First-principles data

Si3CSn2 in Imm2, +0.75% biaxial strain in the (100) plane / HSE03 / volume: 20.7 Å3/atom
CaClI in C2/m / r2SCAN+D3(BJ) / volume: 34.4 Å3/atom
Ag3AuSn2 in P-3m1 / HISS / volume: 20.1 Å3/atom
MgCrO4 in Cmcm / DFT (LDA) / volume: 11.5 Å3/atom; vs measured: volume = 11.78 Å³/atom (diffraction)
HfPdIn in P63/mmc / DFT-r2SCAN / volume: 18.7 Å3/atom
Ag2P2O7 in C2/m / MACE-MPA-0 (machine-learned potential) / volume: 13.8 Å3/atom
CuPS3 in P42/mnm, at 6 GPa / DFT (LDA) / volume: 16.9 Å3/atom
K4H4TeSSe2 in Cm / optB88-vdW / volume: 25.8 Å3/atom
B2 cobalt aluminide, +1% biaxial strain in the (111) plane / AM05 / volume: 11.4 Å3/atom
I2Cl in C2 / r2SCAN+D3(BJ) (remark: doubtful: it relaxed to a cell whose proportions differ from the given one's by over 8%) / volume: 38.4 Å3/atom
TiW2RuN4 in P-3m1 / DFT-HSE06 / volume: 9.8 Å3/atom
zinc-blende ZnSe / r2SCAN+D3(BJ) / volume: 22.2 Å3/atom; vs measured: volume = 22.76 Å³/atom (diffraction)